DFT results

According to PBE, a (11-20) slab of ScZnAlO4 [R3m, #160] (6.4 Å film) has a valence band maximum below the vacuum level of 5.90 eV.

According to MACE-MPA-0 (machine-learned potential), LiTiO2 [P4/mmm] has a volume of 9.0 A^3/atom.

At the PET-OMat-S (machine-learned potential) level, NbCo3 [P63/mmc] shows a formation enthalpy of -0.17 eV atom⁻¹. Measurements on NbCo3 (phase not stated) find a formation enthalpy of -14.1 kcal/mol (298 K).

At the PBEsol level, Mg3Zn3Al4N8 [C2, #5] shows a volume of 11.2 A^3/atom.

At the PBEsol level, GeSi5 [Imm2] shows a cell parameter a of 3.876 Å, a length of lattice vector b of 11.62 Å and a lattice parameter c of 5.475 Å.

At the PBE level, a neutral Li vacancy (site 1 of 2) in Li2FeNiO4 [I-4m2] (32-atom cell, from the pure elements) (remark: doubtful: it includes the strain energy of another functional's geometry) shows an energy of formation of 2.82 eV.

According to PBEsol, a (111) slab of Ta [Im-3m, #229] (10.4 Å film) has a calculated bandgap energy of 0.00 eV. In the lab, bulk Ta (Im-3m) shows a band gap of 0 eV (a metal, no gap).

At the rev-vdW-DF2 level, In replacing Pt (In_Pt) (site 3 of 3) in Pt3Se4Te2 [P3m1, #156] (1 in 12) shows a ΔE_sub of -0.30 eV.

At the PBEsol level, a neutral missing Si atom (V_Si) in ordered RuGe0.75Si0.25 [R3, #146] (32-atom cell) shows a calculated gap between the highest occupied and lowest unoccupied levels of 0.000 eV.

At the AM05 level, a (11-20) slab of Al2AsBi [P3m1, #156] (8.6 Å film) shows a calculated minimum direct band gap of 1.207 eV.

At the PET-OMAD-S (machine-learned potential) level, the (11-20) surface of hexagonal LiO [P63/mmc] (6.3 Å film) shows a γ_surf of 0.95 J m⁻².

According to PBE, AuCuFe2Bi2 [P-4m2] has a density of states N(E) averaged over approximately E_F ± 0.2 eV of 0.917 states/eV per atom, a spin polarization around the Fermi energy of -52.55 % and a maximum spin magnetic moment on a single atom of 2.517 μB.

At the r²SCAN level, HfZrTiN3 [C2, #5] shows a density of states N(E) averaged over approximately E_F ± 0.4 eV of 0.392 states/eV per atom.

At the PBEsol level, a neutral missing Nb atom (V_Nb) (site 2 of 2) in NbSiC2 [P3m1, #156] (32-atom cell) shows an average nearest-neighbor outward relaxation at the defect site of 0.043 Å and a maximum host-atom displacement of 0.135 Å.

At the PBE level, a sheet of HfTaS2Te2 (remark: doubtful) shows a density of states N(E) averaged over approximately E_F ± 0.4 eV of 0.436 states/eV per atom.

At the MACE-MPA-0 (machine-learned potential) level, a neutral missing Ga atom (V_Ga) (site 1 of 2) in Ga2AlAs3 [P3m1, #156] (24-atom cell, from the pure elements) shows an energy of formation of 2.63 eV.

According to PBE, a (11-20) slab of In2NSb [R3m, #160] (3.9 Å film) has a CBM depth below vacuum of 3.65 eV.

At the PBEsol level, a neutral missing Ta atom (Va_Ta) in TaVN2 [P-6m2, #187] (36-atom cell, from the pure elements) shows an energy of formation of 3.50 eV.

At the PBE level, ZrTaCN [R3m] shows a volume of 11.7 A^3/atom.

At the PBEsol level, P substituting for Si in diamond cubic Si [Fd-3m] (1 in 32) shows a ΔE_sub of 0.11 eV.

At the PBE level, Sc substituting for Ti (site 2 of 2) in Ti4Si3Ge [Fmmm] (1 in 16) shows a density of states N(E) averaged over approximately E_F ± 0.4 eV of 0.629 states/eV per atom.

At the RPBE level, P substituting for C in Si2CGe [P3m1] (1 in 9) shows a density of states N(E) averaged over approximately E_F ± 0.4 eV of 0.226 states/eV per atom.

At the PBEsol level, the (0001) surface of ilmenite-type ZnSnO3 [R-3] (9.5 Å film) shows a calculated bandgap energy of 1.82 eV. Experiment gives bulk ZnSnO3 (R-3) a band gap of 3.7 eV (powder, optical absorption).

At the vdW-DF2 level, Ba2CaPbNb4O12 [I4/mmm] (remark: doubtful: it includes the strain energy of another functional's geometry) shows an energy of mixing ΔE_mix (reference states: BaCaNb2O6 and BaPbNb2O6, both in space group P4/mmm) of 2.366 meV per atom.

According to r²SCAN, rutile SnO2 [P4_2/mnm, #136] has a calculated bandgap energy of 1.31 eV. In experiments on it, the band gap is 3.7 eV (rutile).

At the WC level, a (11-20) slab of wurtzite ZnTe [P6_3mc, #186] (6.5 Å film) (remark: doubtful: it includes the strain energy of another functional's geometry) shows a γ_surf of 0.30 J m⁻². In the lab, ZnTe (F-43m) shows a surface energy of 0.56 J/m² ((110) face, fracture energy, fracture experiments).

At the WC level, TaRuNiAl [P4mm] shows a density of states N(E) averaged over approximately E_F ± 0.2 eV of 0.836 states/eV per atom and an average Fermi velocity of 3.428 10⁵ m/s.

According to PBE, a (0001) slab of D019 WCo3 [P6_3/mmc, #194] (6.1 Å film) has a density of states N(E) averaged over approximately E_F ± 0.2 eV of 0.990 states/eV per atom, a spin polarization around the Fermi energy of -55.61 % and a maximum spin magnetic moment on a single atom of 0.793 μB.

At the rVV10 level, hcp Re [P6_3/mmc, #194] shows a density of states N(E) averaged over approximately E_F ± 0.2 eV of 0.805 states/eV per atom.

According to r²SCAN, Sb substituting for Te in α-GeTe [R3m] (1 in 16) has a calculated gap between the highest occupied and lowest unoccupied levels of 0.000 eV.

At the SCAN level, LiCuBi2O6 [R32, #155] shows a density of states N(E) averaged over approximately E_F ± 0.4 eV of 0.294 states/eV per atom.

At the optB88-vdW level, a two-dimensional (2D) nanosheet of BiP2V3C6 (remark: doubtful: it includes the strain energy of another functional's geometry) shows a mixing enthalpy ΔH_mix with respect to BiVC2 and PVC2 in the same 2D structure of -81.70 meV per atom.